First-principles data

[HSE06+D3] GeS2 (P42/nmc), at 1 GPa: a-axis lattice constant = 3.457 Å, lattice parameter c = 11.01 Å, D_calc = 3.450 g/cc, avg. NN distance rNN = 2.223 Å, shortest S–neighbor distance in the first coordination shell = 2.223 Å, distance from S to its farthest first-shell neighbor = 2.223 Å [measured: GeS2 (P42/nmc) at ambient pressure: a = 3.469, c = 10.975 Å (powder, Rietveld refinement); GeS2 (orthorhombic, Fdd2) at ambient pressure: density 3.01 g/cm³]
[LDA] CO (F-43m, cubic): calculated energy band gap = 0.00 eV
[SevenNet-0 (machine-learned potential)] PdIrHf (Cmcm, orthorhombic) (remark: doubtful: it relaxed to a cell whose proportions differ from the given one's by over 8%): lowest zone-center optical phonon frequency (negative if imaginary) = 26.37 cm-1
[PET-OMat-S (machine-learned potential)] stannite-type ZnCu2SiS4: ΔHf = -0.56 eV/atom